First-principles data

When AuIn4 intermetallic (Ccce) ((010) plane strained biaxially by -2%) is calculated with r2SCAN, the D(E) averaged from about 0.2 eV below to about 0.2 eV above EF is 0.394 states/eV per atom and the mean in-plane stress σ∥ (positive = tensile) is -0.938 GPa.

When cadmium zinc oxide (CdZn3O4) (Pm) (under biaxial strain of +3% in the (001) plane, other dimensions fixed) is calculated with BLYP, the computed band gap is 0.33 eV. In experiments on CdZn3O4 (alloy, P63mc), the band gap is 2.46 eV (film, near-band-edge luminescence).